{"compound": "Sn2O3", "space_group": "Pca21", "method": "hybrid DFT (HSE06)", "calculated bandgap [eV]": 2.34}
{"compound": "(1 0 1̄) Cs₆Pb₅InBr₁₈ surface", "space_group": "P1̄", "method": "r2SCAN+rVV10", "E_surf [J/m²]": 0.25}
{"compound": "ordered ZnSn₀.₅Si₀.₅As₂", "space_group": "I4̄2m", "method": "HSE06+D3", "calculated minimum direct band gap [eV]": 0.93, "D_calc [g cm⁻³]": 5.34, "formation energy with respect to competing phases [meV atom⁻¹]": 15}
{"compound": "ordered Ga₀.₅Al₀.₅IrTe₄", "space_group": "P2/m", "method": "r2SCAN+rVV10", "elastic shear modulus [GPa]": 28, "Young's modulus of elasticity [GPa]": 72}
{"compound": "HgMo₂Te₄", "space_group": "P3̄m1", "method": "G0W0 with spin-orbit coupling", "calculated bandgap [eV]": 1.03}
{"compound": "(1 2 1) Rb₂CdO₂ surface", "space_group": "Pbcn", "method": "r2SCAN+rVV10", "E_surf [J/m²]": 0.55}
{"compound": "Ni₄VW₃O₁₆", "space_group": "P2", "method": "DFT (r2SCAN)", "elastic shear modulus [GPa]": 70, "Young's modulus of elasticity [GPa]": 186}
{"compound": "CaMg₁₅Ge₁₆AsN₃₁", "space_group": "P1", "system": "neutral Ge vacancy defect (Vac_Ge)", "method": "DFT (r2SCAN)", "ΔM_tot per vacancy [μB]": 0.00}
{"compound": "HgAu₇TcSb₇F₄₈", "space_group": "P1", "method": "r2SCAN+rVV10", "D_calc [g cm⁻³]": 6.07, "formation energy with respect to competing phases [meV atom⁻¹]": 68, "cohesive energy per atom [eV/atom]": 3.49}
{"compound": "(112̄3) Ta₄BeB₇ surface", "space_group": "P6₃/mmc", "method": "DFT (r2SCAN)", "E_surf [J/m²]": 2.69}
{"compound": "ZnSiS3", "space_group": "C2/m", "system": "(110) surface", "method": "DFT (r2SCAN)", "ionization energy [eV]": 6.57}
{"compound": "OsPt3Sb3As3Te2", "space_group": "P21", "method": "r2SCAN+rVV10", "average volume per atom [Å3/atom]": 20.8}
{"compound": "(1 0 1) La₃IrO₇ surface", "space_group": "Cmcm", "method": "the study of adsorption in HSE06+D4 (starting from r2SCAN's structures)", "CO adsorption energy (HSE06+D4) [eV]": -2.23}
{"compound": "(0 1 1) Sr₂LaCu₂ZnSi₃ surface", "space_group": "Cmcm", "method": "DFT (LDA)", "work function φ [eV]": 3.63}
{"compound": "KPdNb₃O₉", "space_group": "Pnc2", "method": "DFT (r2SCAN)", "bulk elastic modulus [GPa]": 133}
{"compound": "NbMnSi", "space_group": "P6̄2m", "method": "hybrid DFT (HSE06)", "remark": "the magnetic order is undecided", "net magnetic moment μ [μB/atom]": 1.10}
{"compound": "Pb₃P₄O₁₃", "space_group": "P1", "method": "DFT (r2SCAN)", "D_calc [g cm⁻³]": 5.66, "formation energy with respect to competing phases [meV atom⁻¹]": 4, "cohesive energy per atom [eV/atom]": 5.10}
{"compound": "HfAgAsO", "space_group": "P4/nmm", "method": "DFT (r2SCAN)", "calculated bandgap [eV]": 0.71}
{"compound": "Mg3Al4O9", "space_group": "P-1", "method": "hybrid DFT (HSE06)", "ε_inf": 2.88, "frequency of the lowest-lying optic mode at the zone centre [cm⁻¹]": 107, "maximum zone-center phonon frequency with LO-TO splitting [cm⁻¹]": 854}
{"compound": "Zn5In4As4Te5", "space_group": "Imm2", "method": "r2SCAN+rVV10", "D_calc [g cm⁻³]": 5.66, "formation energy with respect to competing phases [meV atom⁻¹]": 4}
{"compound": "ZnMnO3", "space_group": "R-3", "method": "r2SCAN+U", "bulk elastic modulus [GPa]": 192}
{"compound": "TmAgS₂", "space_group": "I4₁md", "method": "hybrid DFT (HSE06)", "remark": "without spin-orbit coupling", "hole Fermi surface complexity factor (HSE06)": 5.9, "smallest principal hole effective mass (HSE06) [m0]": 0.40, "mh* in the heaviest direction (HSE06) [m0]": 3.46, "minimum vertical separation between the two highest valence bands near the VBM (HSE06) [eV]": 0.00, "assured hole Fermi surface complexity factor (HSE06)": 5.9, "assured m*_DOS,h (HSE06) [m0]": 1.83}
{"compound": "(112̄4) BiCoTeO₆ surface", "space_group": "P3̄1c", "system": "ISPIN = 1", "method": "DFT (r2SCAN)", "E_surf [J/m²]": 1.11}
{"compound": "PtSn4", "space_group": "Ccce", "system": "(010) surface", "method": "DFT (r2SCAN)", "work function φ [eV]": 4.20, "lab value": "PtSn4 (orthorhombic PtSn4, Ccce): work function 4.7 eV (film, (010) face, photoemission secondary electron cut-off)"}